DFT results

| Compound | Space group | Case | lab value | Method | Remark | Result |
|---|---|---|---|---|---|---|
| Mg2SiGeO6 | Cm, #8 | - | - | PBEsol | - | cell volume per atom 10 A^3/atom |
| aluminum (Al) | - | - | volume = 16.41 Å³/atom (diffraction) | r2SCAN | - | cell volume per atom 16 A^3/atom |
| Sn7GeO8 | Cm | - | - | rev-vdW-DF2 | - | harmonic average of the effective mass of holes over crystal directions 1.036 m_e |
| Ni3Cu3Sn2 | Pmm2, #25 | - | - | r2SCAN | - | a-axis length 4.265 Å; lattice constant b 5.376 Å; cell length c 4.609 Å; calculated density 9.493 g/cm³; ⟨dNN⟩ 2.582 Å |
| ordered Sc0.75In0.25N | C2/m, #12 | C2/m ordered phase, 46% dissimilar pairs | - | r2SCAN | - | energy difference ΔE with respect to the C2/m arrangement having 42% dissimilar-atom pairs 7.106 meV/atom |
| Fe2PdPt3Ni2 | Pmmm, #47 | - | - | rVV10 | - | magnetic moment 1.1 μB per atom |
| Ba2ScRuO6 | Fm-3m, #225 | - | - | SevenNet-0 (machine-learned potential) | - | formation energy -2.5 eV/atom |
| L11 NiCu | - | under 1.5 GPa | - | PBEsol | doubtful | magnetic moment 0.0 μB per atom |
| AuCu5Br6 | P3m1, #156 | - | - | LDA | - | cell volume per atom 22 A^3/atom |
| Ti2SnSiO8 | Pmmm | at 4 GPa | - | r2SCAN | - | electron band mass 0.92 m_e |
| germanium carbide (GeC) | R-3m, #166 | - | - | LDA | - | cell volume per atom 12 A^3/atom |
| Fe3SSe2 | P6_3/mmc, #194 | - | - | MACE-MPA-0 (machine-learned potential) | doubtful: it relaxed to a cell whose proportions differ from the given one's by over 8%; without LO-TO splitting | highest phonon wavenumber at q = 0 (without LO–TO splitting) 381 cm^-1 |